Computed values

[r2SCAN+U] NiHfBr6 (P-31c): largest atomic magnetic moment = 1.64 Bohr magnetons, saturation magnetization = 0.00 T, E(lowest non-FM order) − E(FM) = -1 meV per magnetic atom
[AMSET without the carriers' screening of phonons (r2SCAN's bands fitted to HSE06's, with spin-orbit coupling)] CaCd2O3 (Cmcm): POP share of the total hole scattering rate at 900 K (pure crystal) = 99 %, AMSET p-type PF_best/PF_worst at 900 K and the optimal doping for the best axis = 45.4, p-type PF_max (AMSET, best axis, 900 K) = 25.1 μW/(cm K²), AMSET electrical conductivity at 900 K for a hole concentration of 10¹⁹ cm⁻³ = 3 S/cm, hole mobility at p = 10¹⁹ cm⁻³ and 900 K (AMSET) = 2 cm²/Vs
[hybrid DFT (HSE06)] BaNb2O6 (Pbam): theoretical minimum direct band gap = 4.72 eV, theoretical SOC-corrected band gap = 4.13 eV, crystal density = 5.60 g cm⁻³, energy above the convex hull of competing phases = -52 meV/atom [lab value: BaNb2O6 (phase not stated): density = 5.44 g/cm³; BaNb2O6 (C2221): band gap = 3.84 eV (powder, diffuse reflectance), band gap = 3.77 eV (powder, diffuse reflectance)]
[DFT (r2SCAN)] ZrTi2Ni (Cmcm): crystal density = 6.02 g cm⁻³, energy above the convex hull of competing phases = 16 meV/atom, cohesion energy = 5.15 eV atom⁻¹, electronic density of states at the Fermi level N(EF) = 0.65 per eV per atom
[perturbation theory (r2SCAN)] Ag2InGaTe4 (I-4, #82): ε∞ (AMSET input) = 9.9
[DFT (r2SCAN)] hexagonal Laves phase NbFe2: crystal density = 8.25 g cm⁻³, energy above the convex hull of competing phases = 3 meV/atom, cohesion energy = 5.28 eV atom⁻¹, electronic density of states at the Fermi level N(EF) = 0.88 per eV per atom
[DFT (r2SCAN)] CrB2 (R-3m, #166): formation energy = -0.34 eV atom⁻¹ [lab value: CrB2 (P6/mmm): formation enthalpy = -130 kJ/mol (298 K)]
[DFT (r2SCAN)] Cd4ZnSe5 (I-4, #82): shear elastic modulus = 18 GPa, Young's modulus = 47 GPa